DFT results

## AgGa (space group Pm-3m), on the lattice of IrGa
WC results
density of states within about 0.2 eV of the Fermi level: 0.329 states/eV per atom
mean Fermi velocity: 10.08 10⁵ m/s

## AuCuGa2O4 (space group P-6m2, no. 187)
DFT-PBEsol results
density: 8.419 g/cm³
mean distance to the nearest neighbour: 1.946 Å
lattice constant a: 2.984 Å
lattice constant c: 11.87 Å
mean distance from the Au site to its 2 nearest neighbours: 2.083 Å

## Na6AsPS4Se4 (space group P1, no. 1), -0.5% biaxial strain in the (001) plane
DFT-PBEsol results
volume: 22 Å³/atom

## B2 AuZn (space group Pm-3m)
DFT-PBE results
bulk modulus: 119 GPa
observed: bulk modulus = 138.4 GPa (single crystal, from measured elastic constants)

## Cs2TlVF6 (space group R-3m, no. 166)
PBE+U results
formation energy: -3.0 eV/atom

## zinc-blende ZnS (space group F-43m, no. 216)
DFT (r2SCAN) results
calculated smallest direct gap: 2.786 eV
observed: band gap = 3.54 eV (zincblende, 300 K, direct)

## TiWCN (space group R3m, no. 160)
WC results
density of states within about 0.2 eV of the Fermi level: 0.341 states/eV per atom
mean Fermi velocity: 6.175 10⁵ m/s

## TaNbMo2P4 (space group Amm2, no. 38), -1.5% biaxial strain in the (001) plane
MACE-MPA-0 (machine-learned potential) results
volume: 15 Å³/atom